DFT-HSE06 run on Al2Ni4HfSc (P-6m2, No. 187) finished: density of electronic states g(E) within roughly 0.2 eV on either side of the Fermi level = 0.558 states/eV per atom, G_H = 50.08 GPa, E_Hill = 134.5 GPa, second-order elastic constant C11 = 227.2 GPa, second-order elastic constant C12 = 112.5 GPa, second-order elastic constant C13 = 103.1 GPa
DFT-r2SCAN run on W6PtRh (P4/mmm) finished: density of electronic states g(E) within roughly 0.2 eV on either side of the Fermi level = 0.842 states/eV per atom
DFT-r2SCAN run on Sn2Co3S2 (R-3m, No. 166) finished: density of electronic states g(E) within roughly 0.2 eV on either side of the Fermi level = 0.299 states/eV per atom, spin polarisation in the vicinity of the Fermi level = 97.62 %, highest spin magnetic moment among all atomic sites = 0.414 μ_B; vs observed: ordered moment 0.269 μB (rhombohedral shandite-type kagome, for Co, 2 K, neutron powder diffraction)
r²SCAN+D4+SOC run on Cu5Hg (P-62m, No. 189) finished: density of electronic states g(E) within roughly 0.2 eV on either side of the Fermi level = 0.274 states/eV per atom
DFT-PBEsol run on HfRh (P4/mmm) finished: density of electronic states g(E) within roughly 0.2 eV on either side of the Fermi level = 0.961 states/eV per atom, mean Fermi velocity ⟨v_F⟩ = 5.147 10⁵ m/s, second-order elastic constant C11 = 177.9 GPa, second-order elastic constant C12 = 197.3 GPa, second-order elastic constant C13 = 199.3 GPa, second-order elastic constant C33 = 201.9 GPa
WC run on AuZn (P4/mmm, No. 123), on the lattice of TaAu finished: density of electronic states g(E) within roughly 0.2 eV on either side of the Fermi level = 0.310 states/eV per atom, mean Fermi velocity ⟨v_F⟩ = 11.49 10⁵ m/s
r²SCAN+rVV10 run on Al2InC (P63/mmc, No. 194), at 4 GPa finished: density of electronic states g(E) within roughly 0.2 eV on either side of the Fermi level = 0.118 states/eV per atom
r²SCAN+SOC run on ZrHf2Ge2 (P4/mbm, No. 127) finished: density of electronic states g(E) within roughly 0.2 eV on either side of the Fermi level = 0.670 states/eV per atom
DFT-r2SCAN run on B2 AlRu (Pm-3m, No. 221), +1.6% biaxial strain in the (110) plane finished: density of electronic states g(E) within roughly 0.2 eV on either side of the Fermi level = 0.770 states/eV per atom, mean Fermi velocity ⟨v_F⟩ = 5.701 10⁵ m/s, energy relative to the unstrained structure = 8.827 meV/atom, direction-averaged in-plane stress σ_ip (positive for tension) = 6.424 GPa
DFT-PBEsol run on La5As4Bi (R-3m, No. 166) finished: density of electronic states g(E) within roughly 0.2 eV on either side of the Fermi level = 0.213 states/eV per atom
BLYP run on Co7Fe (Pmmm, No. 47) finished: density of electronic states g(E) within roughly 0.2 eV on either side of the Fermi level = 1.051 states/eV per atom, spin polarisation in the vicinity of the Fermi level = -70.88 %, highest spin magnetic moment among all atomic sites = 2.606 μ_B
r²SCAN+rVV10 run on Zr2STe3 (Pm, No. 6), on the lattice of Ti2STe3 finished: density of electronic states g(E) within roughly 0.2 eV on either side of the Fermi level = 0.270 states/eV per atom
r²SCAN+rVV10 run on Mo2Ti2Nb3 (R-3m, No. 166) finished: density of electronic states g(E) within roughly 0.2 eV on either side of the Fermi level = 1.084 states/eV per atom
PBEsol+SOC run on FeMo3V4 (P4/mmm, No. 123) finished: density of electronic states g(E) within roughly 0.2 eV on either side of the Fermi level = 0.693 states/eV per atom, highest spin magnetic moment among all atomic sites = 1.347 μ_B, maximum on-site orbital magnetic moment (absolute value) = 0.035 μ_B
rSCAN run on Al3Cu4Ta (P4/mmm, No. 123) finished: density of electronic states g(E) within roughly 0.2 eV on either side of the Fermi level = 0.224 states/eV per atom
MS-B86bl run on Ta2Sn (I4/mmm) finished: density of electronic states g(E) within roughly 0.2 eV on either side of the Fermi level = 0.444 states/eV per atom, mean Fermi velocity ⟨v_F⟩ = 5.148 10⁵ m/s
DFT (LDA) run on Ni2FeGe (Fm-3m, No. 225) finished: density of electronic states g(E) within roughly 0.2 eV on either side of the Fermi level = 1.050 states/eV per atom, mean Fermi velocity ⟨v_F⟩ = 2.771 10⁵ m/s, spin polarisation in the vicinity of the Fermi level = -55.15 %, highest spin magnetic moment among all atomic sites = 2.466 μ_B
DFT-r2SCAN run on CuRh3Sc4 (P4/mmm, No. 123) finished: density of electronic states g(E) within roughly 0.2 eV on either side of the Fermi level = 0.445 states/eV per atom
DFT-PBEsol run on B11 TiAg (P4/nmm), -0.8% uniaxial strain along [110] finished: density of electronic states g(E) within roughly 0.2 eV on either side of the Fermi level = 0.485 states/eV per atom, energy relative to the unstrained structure = 0.224 meV/atom, stress along the uniaxial loading direction (positive for tension) = -0.561 GPa
BLYP run on Ni2Ir3La (P6/mmm, No. 191) finished: density of electronic states g(E) within roughly 0.2 eV on either side of the Fermi level = 0.882 states/eV per atom
rev-vdW-DF2 run on NbHfS3Te (P3m1, No. 156), +1.5% uniaxial strain along [1-100] finished: density of electronic states g(E) within roughly 0.2 eV on either side of the Fermi level = 0.579 states/eV per atom, energy relative to the unstrained structure = 1.083 meV/atom, stress along the uniaxial loading direction (positive for tension) = 1.387 GPa
DFT-r2SCAN run on FeWV6 (Amm2, No. 38), +0.5% biaxial strain in the (001) plane finished: density of electronic states g(E) within roughly 0.2 eV on either side of the Fermi level = 1.042 states/eV per atom, energy relative to the unstrained structure = 0.401 meV/atom, direction-averaged in-plane stress σ_ip (positive for tension) = 1.254 GPa
DFT-HSE06 run on CaRu2BPb2 (P4/mmm), on the lattice of CaRu2BGe2 finished: density of electronic states g(E) within roughly 0.2 eV on either side of the Fermi level = 0.266 states/eV per atom
DFT (LDA) run on YP (Cmcm, No. 63) finished: density of electronic states g(E) within roughly 0.2 eV on either side of the Fermi level = 0.125 states/eV per atom
DFT-PBEsol run on DyAgCu4 (F-43m) (remark: doubtful: the run may have ended in a false, metastable or unconverged electronic or spin state) finished: density of electronic states g(E) within roughly 0.2 eV on either side of the Fermi level = 1.953 states/eV per atom, spin polarisation in the vicinity of the Fermi level = -71.06 %, highest spin magnetic moment among all atomic sites = 4.772 μ_B
DFT-r2SCAN run on Mn3Ge (P63/mmc, No. 194), at 8 GPa (remark: doubtful: the run may have ended in a false, metastable or unconverged electronic or spin state) finished: density of electronic states g(E) within roughly 0.2 eV on either side of the Fermi level = 0.730 states/eV per atom, spin polarisation in the vicinity of the Fermi level = -22.45 %, highest spin magnetic moment among all atomic sites = 1.850 μ_B; vs observed: Mn3Ge (hexagonal, P63/mmc) at ambient pressure: ordered moment 2 μB (for Mn, neutron diffraction)
rev-vdW-DF2 run on Re2NbS4Se2 (P3m1, No. 156) finished: density of electronic states g(E) within roughly 0.2 eV on either side of the Fermi level = 0.801 states/eV per atom
DFT-r2SCAN run on In3Te4 (R-3m), +3% uniaxial strain along [0001], other dimensions held finished: density of electronic states g(E) within roughly 0.2 eV on either side of the Fermi level = 0.190 states/eV per atom
DFT-r2SCAN run on SnMn7 (Fm-3m, No. 225) finished: density of electronic states g(E) within roughly 0.2 eV on either side of the Fermi level = 0.946 states/eV per atom, spin polarisation in the vicinity of the Fermi level = -67.61 %, highest spin magnetic moment among all atomic sites = 3.876 μ_B
DFT-PBEsol run on Cu5Ag3 (P2/m, No. 10) (remark: doubtful: the k-mesh, or the interpolation on it, may be too coarse) finished: density of electronic states g(E) within roughly 0.2 eV on either side of the Fermi level = 0.292 states/eV per atom
HSE12s run on GaAu2PdSc4 (R-3m, No. 166) finished: density of electronic states g(E) within roughly 0.2 eV on either side of the Fermi level = 0.502 states/eV per atom
DFT-PBEsol run on Bi2O2Te (I4/mmm, No. 139) finished: density of electronic states g(E) within roughly 0.2 eV on either side of the Fermi level = 0.059 states/eV per atom